DFT results

Formula; Space group; System; Method; Remark; Result; observed
SnSe2; R-3m; -; r²SCAN+D3(BJ); -; average volume per atom 26.3 Å3/atom; SnSe2 (P-3m1): volume 25.64 Å³/atom (diffraction)
orthorhombic LaSO; Cmce; -; AM05; -; theoretical bandgap energy 1.42 eV; optical gap 2.56 eV (the onset of absorption within the sulphur pairs, at an unstated temperature, by diffuse reflectance, on a powder)
rhombohedral LiCa2AgCl6; R3; at 1.5 GPa; r2SCAN; -; "strong-absorption onset (α = 10 μm⁻¹) 5.654 eV; R at 589 nm 8.411 %; refractive index at a wavelength of 589 nm 1.817; optical constant k at λ = 589 nm 0.000; refractive index at a wavelength of 193 nm 2.177; optical constant k at λ = 193 nm 0.263"; -
rhombohedral Ti2Si5C5Sn2; R3m; -; r2SCAN; -; total magnetic moment per atom 0.04 μB per atom; -
cubic spinel Ge3N4; -; -; r2SCAN; -; "strong-absorption onset (α = 10 μm⁻¹) 4.261 eV; R at 589 nm 19.44 %; refractive index at a wavelength of 589 nm 2.577; optical constant k at λ = 589 nm 0.000; refractive index at a wavelength of 193 nm 3.092; optical constant k at λ = 193 nm 0.972"; refractive index 2.4 (Brillouin scattering combined with laser ultrasonics)
tetragonal Sr2Sc2O5; P4/mmm; -2.25% biaxial strain in the (100) plane; r2SCAN; -; theoretical min. direct gap 2.578 eV; -
orthorhombic Co6CuAg; Pmm2; at 7.5 GPa; PBEsol; -; total magnetic moment per atom 1.23 μB per atom; -
rhombohedral Rb2KAu3Bi2; R-3m; -; r2SCAN; -; electron effective mass 0.32 mₑ; -
rhombohedral YCuS2; R-3m; -; mBEEF; -; electron effective mass 0.75 mₑ; -
BaAgAlH6; F-43m; -; LDA; -; average volume per atom 12.3 Å3/atom; -
NaLaSn2O6; P4/mmm; -; r²SCAN+rVV10; -; average volume per atom 13.1 Å3/atom; -
MnPt7Si2; I4/mmm; -; SOGGA; -; "density of states within about 0.2 eV of the Fermi energy 0.443 states/eV per atom; electron spin polarization in an energy window around EF 10.18 %; maximum spin magnetic moment on a single atom 3.757 Bohr magnetons; magneto-crystalline anisotropy energy per atom (positive values indicate an easy axis) -0.283 meV atom⁻¹; E_MCA/V (easy axis positive) -3.020 MJ/m³; atomic orbital magnetic moment (most magnetic element) 0.028 Bohr magnetons"; -
trigonal MoSn3S7Te; P3m1; -; vdW-DF3-opt2; -; density of states within about 0.4 eV of the Fermi energy 0.418 states/eV per atom; -
monoclinic La3Al15Ti5O37; Cc; -; MACE-MPA-0 (machine-learned potential); -; enthalpy of formation -3.15 eV atom⁻¹; -
tetragonal Mg3Rh4Ga; P4/mmm; -; PBEsol; doubtful; density of states within about 0.2 eV of the Fermi energy 0.462 states/eV per atom; -
orthorhombic ordered Rb0.5K0.5LiCdTe2; C222; -; TASK; -; hole conductivity effective mass (directional harmonic mean) 0.566 mₑ; -